DFT results

## cubic Na$_{2}$WS$_{4}$ (space group Fd-3m)
PET-MAD-S 1.6 (machine-learned potential) results
lowest optical phonon frequency at Γ (imaginary shown as negative): 52.28 cm-1

## 6H-carborundum, started as P63mc (form 2)
HSE06+D3(BJ) results
computed smallest direct gap: 4.179 eV
experiment: SiC (3C, F-43m): smallest direct gap 6.0 eV (298 K)

## vanadium(IV) oxide, two-dimensional crystal
WC results
remark: doubtful
density of states within about 0.2 eV of the Fermi energy: 0.519 states/eV per atom
maximum site-projected spin moment: 0.854 μ_B

## hexagonal tungsten disulphide (space group P6$_{3}$/mmc), +1% uniaxial strain along [11-20]
RPBE results
computed smallest direct gap: 1.777 eV
experiment: unstrained WS2 (P63/mmc): smallest direct gap 1.97 eV (spectroscopic ellipsometry)

## cubic BaSrCrBiSe$_{6}$ (space group F-43m)
MACE-MPA-0 (machine-learned potential) results
formation energy: -0.8 eV per atom

## orthorhombic Pt$_{3}$Cd$_{3}$Pb$_{2}$ (space group Pmm2)
rSCAN results
remark: doubtful: it includes the strain energy of another functional's geometry
formation energy: -0.1 eV per atom

## ε-Fe2N-type tungsten semicarbide, +1.5% biaxial strain in the (0001) plane
PET-OMAD-S (machine-learned potential) results
strain energy: 5.879 meV atom⁻¹
direction-averaged in-plane stress σ$_{ip}$ (positive for tension): 5.122 GPa

## trigonal AsGa$_{3}$N$_{4}$ (space group P3m1)
DFT (PBE) results
formation energy: 0.0 eV per atom

## orthorhombic MoCr$_{2}$Sn$_{6}$ (space group C222)
r2SCAN meta-GGA results
remark: not the ground state; doubtful: it includes the strain energy of another functional's geometry
formation energy: 0.3 eV per atom

## Cd3ZnS2Se2 (space group P3m1)
DFT-LDA results
computed band gap: 0.5 eV

## tetragonal Ba$_{2}$SrZr$_{3}$O$_{9}$ (space group P4mm), on the lattice of Ba2SrTi3O9
vdW-DF-cx results
computed band gap: 3.4 eV

## antimony(III) sulfide, two-dimensional crystal, -1% biaxial strain in its plane
DFT (PBE) results
E$_{vac}$ − E$_{CBM}$: 4.7 eV

## aluminium nitride
DFT-LDA results
lowest optical phonon frequency at Γ (imaginary shown as negative): 239.5 cm-1
average high-frequency dielectric constant: 4.511
directionally averaged long-wavelength refractive index: 2.124
linear birefringence (e-ray index minus o-ray index): 0.052
experiment: electronic permittivity 4.6, refractive index 2.2 (wurtzite, 300 K)

## FeSi-type RuGe, at 1.5 GPa
r2SCAN meta-GGA results
a-axis length: 4.844 angstrom
crystallographic density D$_{x}$: 10.15 g/cm³
mean nearest-neighbor separation: 2.448 angstrom
shortest Ge–neighbor distance in the first coordination shell: 2.448 angstrom
d$_{max}$ from Ge to its first coordination shell: 2.472 angstrom
ΔV/V: -0.782 %
experiment: RuGe (P213) at ambient pressure: a = 4.847 Å (X-ray diffraction)

## SnOHCl (space group Pmm2)
BLYP results
V/N: 19 Å³/atom

## hexagonal MgY$_{2}$S$_{4}$ (space group P-6m2), on the lattice of MgY2Se4
DFT (PBE) results
mean nearest-neighbor separation: 2.612 angstrom
S-site bond distance averaged over the first neighbor shell: 2.788 angstrom

## tetragonal ordered Cd$_{0.5}$Hg$_{0.5}$Se (space group P-4m2)
LAK results
remark: doubtful: it includes the strain energy of another functional's geometry
formation energy: -0.4 eV per atom

## CdBe5Se6 (space group P3m1)
GLLB-SC results
effective mass of electrons: 0.42 m_0

## triclinic Li$_{4}$TeO$_{5}$ (space group P-1), -3% biaxial strain in the (010) plane
DFT (PBE) results
computed smallest direct gap: 2.958 eV

## Mg3Zn2S5 (space group C2/m)
MACE-MPA-0 (machine-learned potential) results
formation energy: -1.0 eV per atom

## CdSnO2 (space group P4mm)
MACE-MPA-0 (machine-learned potential) results
remark: doubtful: it includes the strain energy of another functional's geometry
formation energy: -1.1 eV per atom

## GeZrO4 (space group Cmmm), +2% uniaxial strain along [010], other dimensions held
PBE0@PBE results
computed band gap: 4.0 eV

## Re2 S1 Se1 Te2 (space group P3m1, #156)
DFT-LDA results
V/N: 20 Å³/atom

## gallium(III) nitride, two-dimensional crystal
PBEsol+D3 results
valence band maximum below the vacuum level: 5.4 eV

## monoclinic ZrMoO$_{5}$ (space group Pm)
DFT (PBE) results
remark: doubtful: the k-points may have missed a band edge, or a crossing of bands
effective mass of electrons: 0.81 m_0

## Zr2Br3Cl5 (space group P1)
r2SCAN meta-GGA results
computed band gap: 3.5 eV

## HgZnSSe (space group R3m), at 1 GPa
DFT (PBE) results
ΔV/V: -1.853 %

## cubic Pb$_{2}$TiSiO$_{6}$ (space group Fm-3m)
DFT (PBEsol) results
hole eff. mass (directional harmonic avg.): 0.431 m_0
shear modulus (VRH average): 109.9 GPa
Hill-averaged Young's modulus: 279.9 GPa
Poisson's ratio from the Hill-averaged bulk and shear moduli: 0.273
isotropic aggregate V$_{P}$: 6.322 km s⁻¹

## cubic NaIn$_{3}$ (space group Pm-3m), on the lattice of NaPb3
DFT (PBE) results
remark: doubtful: the k-mesh, or the interpolation on it, may be too coarse
density of states within about 0.2 eV of the Fermi energy: 0.537 states/eV per atom

## Li2TaNbO6 (space group Amm2), +1.5% biaxial strain in the (100) plane, other dimensions held
HSE06@PBE results
computed smallest direct gap: 5.498 eV

## tetragonal La$_{2}$CoAlO$_{6}$ (space group P4/mmm), +1% biaxial strain in the (100) plane
MACE-MPA-0 (machine-learned potential) results
V/N: 11 Å³/atom

## orthorhombic Ti$_{2}$WAl$_{5}$ (space group Pmm2), +1% biaxial strain in the (001) plane
PET-OMat-S (machine-learned potential) results
strain energy: 1.625 meV atom⁻¹
direction-averaged in-plane stress σ$_{ip}$ (positive for tension): 1.642 GPa